Simulation summary

## enargite-type Cu$_3$PSe$_4$, substitutional S on the Se site (site 3 of 3), 1 in 16
r2SCAN+D4 results
computed max. energy gap near E$_F$: 0.444 eV
computed energy of the lowest unoccupied state relative to the highest occupied state: 0.444 eV
experiment: Cu3PSe4 (Pmn21): optical gap 1.4 eV (at room temperature, by diffuse reflectance, on a powder)

## ZnPS$_3$ in P-1, 2D slab, 1 layer
rVV10 results
EA: 3.7 eV

## intermetallic FeGa$_3$ in P4$_2$/mnm, substitutional Na on the Fe site, 1 in 8
r2SCAN+rVV10 results
remark: doubtful
energy of substitution: 3.7 eV

## palladium nickel nitride (Pd$_2$Ni$_6$N) in Fm-3m, (111) surface plane, 4.2 Å film
r2SCAN meta-GGA results
WF: 5.2 eV

## MgZr2Mo in P4/mmm
PET-MAD-S 1.6 (machine-learned potential) results
single-crystal elastic constant C44: 35.10 GPa
Poisson's ratio from the Hill-averaged bulk and shear moduli: 0.318
longitudinal sound speed in the polycrystalline material: 4.272 km s⁻¹
polycrystalline shear wave velocity: 2.208 km s⁻¹
elastic Debye temperature θ$_D$: 266.4 K

## NiPd$_3$Si$_2$Ge$_2$ in Pm
PET-OMat-S (machine-learned potential) results
Voigt–Reuss–Hill shear modulus: 48.94 GPa
Hill Young's modulus E$_H$: 131.0 GPa
highest phonon frequency at q = 0 for the cell used in the calculation: 332.7 cm-1
excess enthalpy over a mechanical mixture of Pm Pd$_3$NiGe$_4$ and Pm Pd$_3$NiSi$_4$: 14.21 meV atom⁻¹
Poisson's ratio from the Hill-averaged bulk and shear moduli: 0.339
longitudinal sound speed in the polycrystalline material: 5.021 km s⁻¹

## intermetallic Pt$_3$Ni$_5$ in P4/mmm
r2SCAN meta-GGA results
computed VBM–CBM gap: 0.0 eV

## manganese germanide (Mn$_2$Ge) in I4/mmm, (001) surface plane, 6.1 Å film
DFT-LDA results
electronic density of states near the Fermi level (within about 0.2 eV): 0.973 states/eV per atom
electron spin polarization in an energy window around E$_F$: 21.40 %
maximum spin magnetic moment on a single atom: 2.417 Bohr magnetons